Calculated properties

* Mg4GeSe3S2 (Cm, No. 8): PBEsol density 4.005 g/cm3, average distance from each atom to its closest neighbor 2.628 angstrom, unit cell dimension a 12.01 angstrom, lattice constant b 5.410 angstrom, c 8.495 angstrom, conventional-cell β 135.0 deg
* W2CoIr3 (R-3m, No. 166): r2SCAN (remark: not the ground state) net spin moment 0.38 Bohr magnetons per atom
* KY2FeO6 (R-3, No. 148): PBEsol G_H 41.05 GPa, E_Hill 102.5 GPa, C11 172.7 GPa, C12 65.18 GPa, C13 9.94 GPa, C33 122.3 GPa
* Sc3GaN4 (Cmmm), -1.5% biaxial strain in the (010) plane, other dimensions held: WC calculated bandgap 0.40 eV
* Cs2AlH5 (P4/mmm): PBEsol C33 53.29 GPa, C44 20.81 GPa, ν_VRH 0.188, polycrystalline P-wave velocity 3.527 km/s, transverse acoustic velocity v_T in polycrystalline form 2.187 km/s, elastic Debye temperature θ_D 269.5 K
* vacancy-ordered double perovskite Cs2TeCl6: DD-r2SCANH calculated bandgap 4.77 eV; vs experimental value: optical gap 2.51 eV (powder, optical absorption edge)
* SiSSe (Cmmm, No. 65), under 4 GPa: rev-vdW-DF2 largest Si–ligand distance in the first coordination shell 2.289 angstrom, volumetric strain -13.65 %
* Ag2Cu5 (I4/mmm, No. 139): EAM (force field) atomic volume 13.8 Å³ per atom
* Li2BaSe2 (P-3m1, No. 164): PET-OMat-S+D3(BJ) (machine-learned potential) incompressibility 36 GPa
* ordered In0.25Al0.75As0.25Sb0.75 (R3m, No. 160): PBEsol incompressibility 54 GPa
* Cu2HgSnSe2Te2 (Fmm2, No. 42): optB88-vdW incompressibility 45 GPa
* BaCdSn2Se4 (C2/m, No. 12): PBEsol formation energy -0.82 eV/atom
* LaPdP (F-43m): r2SCAN atomic volume 22.9 Å³ per atom
* KZn2AlS4 (I-42m): PET-MAD-S 1.6+D3(BJ) (machine-learned potential) incompressibility 49 GPa
* Sc2PdAl3 (R-3m, No. 166): r2SCAN (remark: without LO-TO splitting) highest phonon wavenumber at q = 0 (without LO–TO splitting) 442 cm-1
* Cs2LiBiCl6 (Fm-3m, No. 225), constrained to the Cs2LiYCl6 lattice: r2SCAN calculated bandgap 4.08 eV